Simulation summary

Task: estimate the HSE06+D3(BJ) result for a Se atom occupying a Br lattice site (Se_Br) in orthorhombic NbBr2I2 (Immm, no. 71) (1 in 12).
Answer: calculated widest gap near the Fermi level 1.541 eV, calculated gap between filled and empty levels 1.541 eV, net spin moment of the cell 1 μB and largest spin moment on one atom 0.660 μB

Task: estimate the MACE-MPA-0 (machine-learned potential) result for Pd7Au3 (C2/m).
Answer: volume 16.2 Å³ per atom

Q: What does PBEsol give for a neutral missing Ga atom (V_Ga) in hexagonal tantalum gallium carbide (Ta3GaC2) (P63/mmc, no. 194) (48-atom cell, from the pure elements)?
A: The formation energy is 3.14 eV.

Task: estimate the LDA result for a Ga atom occupying a Zn lattice site (Ga_Zn) in tetragonal lanthanum zinc nitride (La2ZnN2) (I4/mmm, no. 139) (1 in 5) (remark: doubtful: it includes the strain energy of another functional's geometry).
Answer: substitution energy -0.36 eV

Q: What does r2SCAN+SOC give for a C atom occupying a P lattice site (C_P) in tetragonal zirconium copper phosphide (Zr4CuP) (P4/mcc, no. 124) (1 in 4)?
A: The density of states within about 0.4 eV of the Fermi level is 0.879 states/eV per atom.

Q: What does r2SCAN give for a (10-10) slab of hexagonal GdPdAl (6.2 Å film)?
A: The net magnetic moment is 2.46 μB per atom.

Q: What does PET-MAD-S 1.6 (machine-learned potential) give for an In atom occupying an Ag lattice site (In_Ag) in rhombohedral Sr-Mg-Ag-Zn compound SrMg4AgZn2 (R-3m, no. 166) (1 in 4)?
A: The substitution energy is 0.13 eV.

Task: estimate the PBEsol result for orthorhombic lead hafnium oxide (PbHfO3) (Ima2, no. 46).
Answer: formation energy -2.60 eV per atom

Q: What does r2SCAN give for a (100) slab of orthorhombic calcium nickel oxide (CaNi2O5) (Pmmn, no. 59) (8.9 Å film)?
A: The surface energy is 0.84 J/m².

Q: What does BEEF-vdW give for a Pt atom occupying a Co lattice site (Pt_Co) in tetragonal Co-Ni-Cu compound CoNi3Cu4 (P-4m2, no. 115) (1 in 4) (remark: doubtful: it includes the strain energy of another functional's geometry)?
A: The substitution energy is -0.62 eV.

Task: estimate the PBEsol result for a (110) slab of tetragonal yttrium tantalum oxide (YTaO4) (I41md, no. 109) (9.8 Å film).
Answer: ionization potential 7.18 eV

Q: What does HSE06 give for a (100) slab of orthorhombic hafnium palladium silicide (Hf2PdSi2) (Immm, no. 71) (3.8 Å film)?
A: The density of states within about 0.2 eV of the Fermi level is 0.761 states/eV per atom.

Task: estimate the r2SCAN+D3(BJ) result for Cu3Al2InSe6 (C2).
Answer: bulk modulus 31 GPa

Task: estimate the PBEsol result for a N atom occupying an O lattice site (N_O) in rhombohedral calcium palladium oxide (Ca4PdO6) (R-3c, no. 167) (1 in 24).
Answer: calculated gap between filled and empty levels 0.489 eV

Q: What does r2SCAN give for tetragonal Ca-Co-Sn compound CaCo4Sn6 (I-42m, no. 121)?
A: The density of states within about 0.4 eV of the Fermi level is 0.439 states/eV per atom.

Q: What does PBEsol+SOC give for Co (Fm-3m)?
A: The density of states within about 0.2 eV of the Fermi level is 1.154 states/eV per atom, the largest spin moment on one atom is 1.584 μB and the largest orbital moment on one atom, in size is 0.066 μB.
As measured, Co (cubic close-packed (fcc), nanocrystalline, Fm-3m) has an ordered moment of 1.8 μB (film, 21.6 nm, for Co, 300 K, SQUID magnetometry).

Q: What does HSE06 give for the (11-20) surface of HfTaNb2C4 (R3m) (6.3 Å film)?
A: The density of states within about 0.2 eV of the Fermi level is 0.292 states/eV per atom.

Task: estimate the PBEsol result for tetragonal Ac4Cd4As3PO4 (I4mm, no. 107).
Answer: calculated band gap 1.01 eV

Task: estimate the MS1 result for Rb3NbSe2Te2 (Fmm2).
Answer: formation energy -1.03 eV per atom

Task: estimate the PET-OMat-S (machine-learned potential) result for a (0001) slab of hexagonal Co-Ni compound Co4Ni3 (P63/m, no. 176) (4.0 Å film).
Answer: surface energy 2.01 J/m²

Q: What does r2SCAN give for the (11-20) surface of PtPdNi2 (R3m) (5.3 Å film)?
A: The density of states within about 0.2 eV of the Fermi level is 0.750 states/eV per atom, the spin polarisation near the Fermi level is -54.62 % and the largest spin moment on one atom is 1.191 μB.

Task: estimate the rev-vdW-DF2 result for trigonal hafnium tantalum niobium carbide (Hf3Ta2NbC6) (P3m1, no. 156).
Answer: density of states within about 0.4 eV of the Fermi level 0.252 states/eV per atom

Q: What does HSE06 give for a neutral Te vacancy (3-fold site) in Sn2Te3 (R-3m) (35-atom cell, Sn-rich) (remark: doubtful: it includes the strain energy of another functional's geometry)?
A: The formation energy is 0.41 eV.

Q: What does r2SCAN+D3(BJ)-ATM give for a neutral missing Hf atom (V_Hf) (site 3 of 3) in rhombohedral Hf3Zr2CN4 (R3m, no. 160) (30-atom cell, from the pure elements)?
A: The formation energy is 2.73 eV.

Q: What does r2SCAN give for a (110) slab of tetragonal Mg-Sc-Ir compound MgSc3Ir2 (P4/mmm, no. 123) (8.8 Å film)?
A: The mean distance to the nearest neighbour is 2.727 Å, the distance between the film's outermost nuclei is 7.061 Å and the shortest distance between two atoms is 2.612 Å.

Q: What does r2SCAN+rVV10 give for Li2NiCu9 (P-3m1)?
A: The volume is 11.2 Å³ per atom.

Q: What does r2SCAN+D3(BJ)-ATM give for a F atom occupying an O lattice site (F_O) in trigonal Zr6NO (P-31c, no. 163) (1 in 4)?
A: The density of states within about 0.4 eV of the Fermi level is 0.619 states/eV per atom.

Task: estimate the HSE12s result for Mg7CuO8 (P4/mmm) (remark: doubtful: a missing or small moment may come from starting with too little spin, or none).
Answer: density of states within about 0.4 eV of the Fermi level 0.069 states/eV per atom

Task: estimate the r2SCAN+D3(BJ)-ATM result for an In atom occupying a Sn lattice site (In_Sn) (site 1 of 2) in monoclinic zirconium tin selenide (ZrSn3Se8) (P2/m, no. 10) (1 in 9) (remark: doubtful: it includes the strain energy of another functional's geometry).
Answer: substitution energy 0.33 eV

Q: What does vdW-DF-C09 give for a W atom occupying a Ta lattice site (W_Ta) in tetragonal lithium copper tantalum selenide (LiCu2TaSe4) (P-42m, no. 111) (1 in 4)?
A: The net spin moment of the cell is 1 μB and the largest spin moment on one atom is 0.550 μB.

Task: estimate the LDA result for the (100) surface of Au4Ag3Sn2 (C2/m) (17.5 Å film).
Answer: work function 4.60 eV

Task: estimate the r2SCAN result for Sr substituting for Sc in Sc2IrO6 (P42/mnm) (1 in 8).
Answer: density of states within about 0.4 eV of the Fermi level 0.600 states/eV per atom